Computed values

compound  symmetry  system  functional  remark  result  lab value
Mg2HgZn3Se6  P3m1  -  GW (G₀W₀@r2SCAN)  -  theoretical minimum direct energy gap 1.493 eV  -
trigonal BeCd$_{2}$Se$_{3}$  No. 156  -  r²SCAN  -  effective mass of electrons 0.14 m_0  -
cubic CaLiZrIn  No. 216  -  BEEF-vdW  -  average DOS within approximately ±0.2 eV of the Fermi level 0.838 states/eV per atom; mean magnitude of the group velocity on the Fermi surface 2.219 10⁵ m/s; arithmetic mean of the Voigt and Reuss shear moduli 28.71 GPa; VRH Young's modulus 71.45 GPa; C11 70.36 GPa; C12 34.63 GPa  -
tetragonal AuAlSiSe$_{4}$  No. 82  -  HSE06  without LO-TO splitting  highest optical phonon frequency at Γ 428 1/cm  -
monoclinic Cs$_{2}$Zn$_{2}$SnTe$_{4}$  No. 12  with the lattice vectors of Cs$_{2}$Cd$_{2}$SnTe$_{4}$  HSE06  -  theoretical VBM–CBM gap 0.98 eV  -
ScSe  P-6m2  -  PBEsol  -  C13 53.82 GPa; C33 214.9 GPa; C44 76.31 GPa; Hill-averaged Poisson ratio 0.230; polycrystalline P-wave velocity 5.716 km/s; v$_{t}$ (polycrystal) 3.383 km/s  -
Ta  Im-3m  -0.5% biaxial strain in the (111) plane  MS-B86bl  -  average DOS within approximately ±0.2 eV of the Fermi level 1.321 states/eV per atom; mean magnitude of the group velocity on the Fermi surface 6.116 10⁵ m/s; direction-averaged Drude plasma frequency 9.164 eV; basal-plane Drude plasma energy ħω_p 9.167 eV; c-axis unscreened plasma energy 9.159 eV; ρ$_{0λ}$ averaged over transport directions 4.125 10⁻¹⁶ Ω m²  unstrained Ta (Im-3m): plasma energy 7.2 eV (295 K, Drude fit), plasma energy 6.2 eV
BaPb2SnTe4  P2/m  -  PBEsol  -  ΔH$_{f}$ -0.67 eV atom⁻¹  -
monoclinic ScGe$_{2}$InSeS$_{4}$  No. 8  -  r²SCAN  doubtful  harmonic mean of the directional hole effective masses 0.351 m_0  -
monoclinic LuBiO$_{4}$  No. 15  -  M06-SX  -  theoretical minimum direct energy gap 2.807 eV  -
monoclinic BeCd$_{3}$Te$_{4}$  No. 8  -  PET-OMAD-S (machine-learned potential)  -  B$_{0}$ 43 GPa  -
rhombohedral niobium tungsten titanium carbide (NbWTi2C4)  R3m  -  PET-OMAD-S (machine-learned potential)  without LO-TO splitting  highest optical phonon frequency at Γ 704 1/cm  -
tetragonal BSi$_{2}$As  No. 122  at 3 GPa  HSE06  without LO-TO splitting  highest optical phonon frequency at Γ 795 1/cm  -
Sc2InAlN4  C2/m  -2.4% uniaxial strain along [100], other dimensions held  BEEF-vdW  -  E(ε) − E(0) 8.092 meV atom⁻¹; σ$_{uniaxial}$ (tensile > 0) -9.530 GPa  -
hexagonal VFeSb  No. 194  uniaxial strain ∥ [1$\bar{1}$00]: +3%, transverse dimensions constant  WC  doubtful  max. atomic spin moment m$_{s}$ 0.001 Bohr magnetons; spin polarization near the Fermi level 16.58 %  -
CdAu2Sn  Fm-3m  -  r²SCAN  -  V/N 20.4 A^3/atom  -
monoclinic GaSeCl  No. 11  with the lattice vectors of GaSCl  r2SCAN+D3(BJ)  -  softest optical mode frequency at q = 0 (negative if unstable) 66.13 1/cm  -
post-perovskite MgGeO$_{3}$  -  +1.5% [010] uniaxial strain  r2SCAN50  -  theoretical minimum direct energy gap 8.269 eV  unstrained MgGeO3 (Pbca): optical gap 5.68 eV (polycrystal, 295 K, diffuse reflectance)
trigonal Fe$_{2}$CoIr$_{6}$  No. 162  (0001) in-plane biaxial strain of +4.5%, no out-of-plane cell relaxation  WC  -  magnetization M 0.80 μ_B/atom  -
HfW3Se7Te  P3m1  -  r2SCAN+rVV10  -  average DOS within approximately ±0.4 eV of the Fermi level 0.133 states/eV per atom  -
AgAu3Sn  Cm  -  r2SCAN-L  -  average DOS within approximately ±0.4 eV of the Fermi level 0.306 states/eV per atom  -
tetragonal Y$_{2}$NiZn  No. 123  with the lattice vectors of Y$_{2}$AuZn  MACE-MPA-0 (machine-learned potential)  without LO-TO splitting  highest optical phonon frequency at Γ 129 1/cm  -
wurtzite GaN  No. 186  sheared by +2.25% between the [1$\bar{1}$00] and [11$\bar{2}$0] axes  HSE06  -  softest optical mode frequency at q = 0 (negative if unstable) 143.6 1/cm  -
tetragonal BeAu$_{2}$  No. 139  -  r²SCAN  -  basal-plane resistivity due to electron-phonon scattering at 300 K 8.422 μΩ cm; c-axis ρ$_{e}$-ph at 300 K 8.399 μΩ cm; λ 0.525; electronic mean free path ℓ at 300 K 10.80 nm  -
cubic VRu$_{3}$  No. 221  -  r²SCAN  -  calculated density 10.93 g/cm^3; mean nearest-neighbour (NN) spacing 2.670 Å; a-axis lattice constant 3.776 Å; average distance from the Ru site to its 12 nearest neighbors 2.670 Å  -
tetragonal AlLaSn  No. 139  -  r²SCAN  -  ΔH$_{f}$ -0.61 eV atom⁻¹  -
cubic Nb$_{3}$AsN  No. 221  -  r²SCAN  -  ΔH$_{f}$ -0.56 eV atom⁻¹  -
rhombohedral Ti$_{2}$Pt$_{2}$GeSi  No. 160  -  PBEsol  -  B$_{0}$ 173 GPa  -
TaIrTiAl  F-43m  -  PBEsol+DMFT  not the ground state  largest local d moment surviving at long times in the paramagnet 1.390 Bohr magnetons; instantaneous d-shell moment (maximum over sites) 2.030 Bohr magnetons  -
trigonal RaGaO$_{6}$I  No. 149  -  r²SCAN  -  harmonic mean of the directional hole effective masses 2.175 m_0  -
orthorhombic Sn$_{2}$Si$_{5}$C  No. 35  -  PBEsol  -  θ$_{D}$^el 405.6 K  -
Cs2KAt3  P-3m1  -  LDA  -  C13 11.66 GPa; C33 17.20 GPa; C44 11.39 GPa; Hill-averaged Poisson ratio 0.309; polycrystalline P-wave velocity 2.038 km/s; v$_{t}$ (polycrystal) 1.070 km/s  -